crystal	space group	system	method	calculated energy gap [eV]	experimental value
ordered Si0.5Ge0.5(010) surface	Imm2	H-capped slab of thickness 12.9 Å	HSE06	1.11	Si0.5Ge0.5 (alloy, amorphous): optical gap 1.45 eV (film, hydrogenated a-Si,Ge:H, about 50 at.% Ge, glow discharge, Tauc plot)
trirutile TiLi2F6(001) surface	-	t_film = 9.1 Å	PBE	4.56	-
ScCsBrCl2	P4/mmm	-	PBEsol	0.00	-
3C-SiC	F-43m	-	PBEsol	1.28	band gap 2.3 eV
Fe2Ni3	-	(001) film, about 13 Å thick ({110} on the underlying cubic axes)	r2SCAN	0.00	-
Si2GeSn	P3m1	(11-20) surface, 8.2 Å film, hydrogen-capped	r2SCAN	1.66	-
ordered Hf0.5Ti0.5WO4	Pmmm	-	AM05+U	0.00	-
1T-HfS2	P-3m1	sheet, 2 layers	LDA (VWN)	1.06	bulk HfS2 (1T octahedral layered, P-3m1): band gap 1.96 eV
Al2CaSi2(11-20) surface	P-3m1	t_film = 6.2 Å	PBEsol+D3	0.00	bulk Al2CaSi2 (Al2CaSi2 type, P-3m1): band gap 0 eV (a metal, no gap)
hexagonal diamond Si	P63/mmc	(11-20) surface, 5.7 Å film, hydrogen-capped	LDA	2.04	bulk Si (4-layer polytype, P63/mmc): band gap 1.2 eV (optical transmission)
monoclinic AlGaO3(110) surface	C2/m	t_film = 5.8 Å	PBEsol	3.05	AlGaO3 (alloy, R-3c): band gap 6.45 eV (film, XPS energy-loss onset)
SnSi3	P3m1	(11-20) surface, 8.0 Å film, hydrogen-capped	HSE06	2.21	-
InYF6	C2	-	PBEsol	4.38	-
SnHfO4(100) surface	P21/m	t_film = 11.3 Å	HSE06@PBE	3.72	-
GaP	-	(110) slab, around 12 Å in thickness	HSE06@PBE	1.86	-
CaBa2B2O6(100) surface	C2/m	t_film = 4.2 Å	HSE06@PBE	3.71	-